Computed values

Compound; Symmetry; Case; measured; Functional; Remark; Result
MoAl₅; #182; -; -; mBEEF; -; formation enthalpy -0.28 eV/atom
SrMg₃Ag₂; #191; -; -; LDA (VWN); -; DOS near E_F (about ±0.4 eV) 0.526 states/eV per atom
Au2Zn3Cu3; Pmmn; 2 + 2 superlattice; -; PET-OMat-S (machine-learned potential); -; "Voigt–Reuss–Hill shear modulus 29.33 GPa; E_VRH 81.16 GPa; ν (Hill average) 0.384; longitudinal sound velocity v_l (polycrystalline) 3.713 km/s; S-wave velocity of the polycrystalline material 1.613 km/s; Debye temperature from elastic constants 223.1 K"
CaCe₃Se₂S₂; #25; (2,2) superlattice; -; PBEsol; -; V/N 23.6 Å3/atom
Pd₂AlCu; #51; (2,2) superlattice; -; r²SCAN; -; V/N 13.6 Å3/atom
Ni₂GaSiGe₂; #1; -; -; HISS; -; calculated band-gap energy 0.00 eV
BaCa₂Zn₂In₂; #166; -; -; r²SCAN; -; "lattice parameter along the a axis 4.835 angstrom; c 30.93 angstrom; crystallographic density D_x 4.597 g/cm³; mean distance to the closest neighbouring atom 3.032 angstrom; mean nearest-neighbour (NN) distance of indium for a coordination number of 3 2.792 angstrom"
NbAu3Zn2; P4/mmm; -; -; r²SCAN; -; V/N 16.3 Å3/atom
chalcopyrite magnesium silicon arsenide; -; -; band gap = 1.83 eV; r2SCANh; -; calculated band-gap energy 1.97 eV
Cr3Mo3Ge2; R32; 1 + 1 superlattice; -; WC; -; calculated band-gap energy 0.00 eV
Sr₂Cu₂AlGaN₂; #11; (2,2) superlattice; -; PBEsol; -; formation enthalpy -0.51 eV/atom
Ba2RuNbO6; Fm-3m; -; -; PBEsol; -; V/N 13.0 Å3/atom
Ta2NiRh; P2/m; 2 + 2 superlattice; -; LDA; doubtful: it includes the strain energy of another functional's geometry; formation enthalpy -0.29 eV/atom
BaSrCd₂Bi₂H₂; #99; (1,1) superlattice; -; r²SCAN; -; CBM effective mass 0.18 m_0
W₂BC₂; #44; -; -; PET-MAD-S 1.6 (machine-learned potential); -; V/N 9.3 Å3/atom
Mn₂FeCo; #38; (1,1) superlattice; -; PBEsol; -; DOS near E_F (about ±0.4 eV) 1.301 states/eV per atom